DFT results

crystal	symmetry	case	method	remark	result	experimental value
TiSe5 (titanium selenide)	Cmcm	(041) facet	r2SCAN+D4	-	surface energy 0.22 J/m²	-
Pb2SnGeTe4	Cm	temperature: 600, bands: hse06, carriers: electrons, doping: 19	AMSET without the carriers' screening of phonons (r2SCAN's bands fitted to HSE06's, with spin-orbit coupling)	-	mobility of electrons at 600 K by AMSET 211 cm²/(V s); mobility of electrons at 600 K by AMSET along the second-best axis 179 cm²/(V s); share of polar phonons in the pure crystal's scattering of electrons at 600 K 84 %; rate at which polar phonons scatter electrons in the pure crystal at 600 K 47.6 per ps; mobility with 10¹⁹ electrons per cm³ at 600 K by AMSET 191 cm²/(V s); conductivity with 10¹⁹ electrons per cm³ at 600 K by AMSET 307 S/cm	-
CdZnP4 (cadmium zinc phosphide)	P4_1	-	HSEsol	-	energy of formation -0.23 eV per atom	-
La4BiTe3 (lanthanum bismuth telluride)	Pm-3m	-	r2SCAN	-	ratio of the second-greatest to the greatest of the three principal plasma energies 1; share of sunlight that a flat surface absorbs 60 %; transmittance of daylight through a film 10 nm thick 61 %; plasmonic quality −ε1/ε2 at 633 nm 0.00; reflectance at 633 nm 25 %; contrast of the reflectance between polarisations at 633 nm 0 points	-
Li5Ni2Si2 (lithium nickel silicide)	P-3m1	-	r2SCAN	the magnetic order is undecided	largest atomic moment 0.19 μB; magnetisation 0.00 T; size of the spin polarisation at Fermi level 0.00 %; lead of parallel spins over the best other order -3 meV per magnetic atom	-
MgAl8O12(NO3)2	P-3	-	r2SCAN+rVV10	-	volume 9.6 Å³ per atom	-
Lu3Ga2Al3O12 (lutetium gallium aluminum oxide)	Ia-3d	-	r2SCANh	without LO-TO splitting	top optical phonon 868 cm⁻¹	-
Zn2SiO4	Pnma	-	r2SCAN	-	density 5.02 g/cm³; energy above competing phases 63 meV/atom; cohesive energy 4.91 eV/atom	Zn2SiO4 (willemite, R-3): density 4 g/cm³ (specific gravity of mineral)
Sr3LaTi4N8 (strontium lanthanum titanium nitride)	Pmm2	-	r2SCAN	-	bulk modulus 138 GPa	-
CaPb4Se5 (calcium lead selenide)	I4/m	temperature: 600, bands: hse06, carriers: electrons, doping: 19	AMSET without the carriers' screening of phonons (r2SCAN's bands fitted to HSE06's, with spin-orbit coupling)	-	Seebeck coefficient with 10¹⁹ electrons per cm³ at 600 K by AMSET -326 μV/K; peak power factor with electrons at 600 K by AMSET 15.1 μW/(cm K²); peak power factor with electrons at 600 K by AMSET along the best axis 24.3 μW/(cm K²); ratio of the best axis's peak power factor with electrons at 600 K by AMSET to the worst axis's at that doping 2.3; peak figure of merit with electrons at 600 K for an assumed lattice 0.62	-
Au3SbS3	R3c	-	r2SCAN+rVV10	-	bulk modulus 42 GPa	-
B2O3	Aea2	temperature: 300	r2SCAN	-	lattice thermal conductivity along c at 300 K by the Boltzmann equation in r2SCAN 63.67 W/(m K)	B2O3 (amorphous): thermal conductivity 0.58 W/(m K) (300 K)
SrHfSnS4 (strontium hafnium tin sulfide)	Pnma	-	r2SCAN+rVV10	-	shear modulus 33 GPa; Young's modulus 83 GPa	-
CuGaS2 (copper gallium sulfide)	I-42d	temperature: 300	Boltzmann equation in PET-MAD, on a structure that the potential relaxed and DFT didn't	-	share of the lattice thermal conductivity that is tunnelling between modes at 300 K by the Boltzmann equation in a learned potential 2.13 %; share of the heat-carrying phonons' scattering that is by four-phonon collisions at 300 K by the Boltzmann equation in a learned potential 16.7 %; free path beyond which half of the heat is carried at 300 K by the Boltzmann equation in a learned potential 152.9 nm; lattice thermal conductivity along a at 300 K by the Boltzmann equation in a learned potential 7.58 W/(m K); lattice thermal conductivity along b at 300 K by the Boltzmann equation in a learned potential 7.58 W/(m K); lattice thermal conductivity along c at 300 K by the Boltzmann equation in a learned potential 7.68 W/(m K)	thermal conductivity 9.3 W/(m K) (295 K)
YPdSi2 (yttrium palladium silicide)	Cmcm	-	r2SCAN+rVV10	-	bulk modulus 124 GPa	-
Ti3TaFe2NiIrAs4	P222_1	-	HSE06	-	theoretical least direct gap 1.60 eV	-
Sr5As4 (strontium arsenide)	Cmce	(010) facet	r2SCAN+rVV10	-	surface energy 0.79 J/m²	-
fluorite-type BaCl2	-	-	r2SCAN+rVV10	-	density 3.57 g/cm³; energy above competing phases 15 meV/atom; cohesive energy 4.63 eV/atom	BaCl2 (Pnma): density 3.9 g/cm³ (given as relative density), cohesive energy 304.6 kcal/mol
Ba3Y4O9 (barium yttrium oxide)	P6_322	-	r2SCAN	-	net moment 0.00 μB per atom	-
GaAl3P2S3	P2_1	-	r2SCANh	-	energy of formation -0.97 eV per atom	-
Nb2MoAl intermetallic	P4_2/mmc	-	r2SCAN	-	bulk modulus 188 GPa	-
Ta2WMo3 intermetallic	Amm2	-	the Boltzmann equation for a metal (r2SCAN, scaled by Ziman's formula, with PBEsol's spin-orbit correction)	-	phonon-limited resistivity at 77 K by Ziman's formula in r2SCAN, with any correction for spin-orbit coupling 0.58 μΩ cm	-
BiAsO3	P2_1	(001) facet	r2SCAN+D4	-	ionization potential 5.98 eV	-
1T-TaSe2	-	-	vdW-DF-cx	-	energy of formation -0.80 eV per atom	-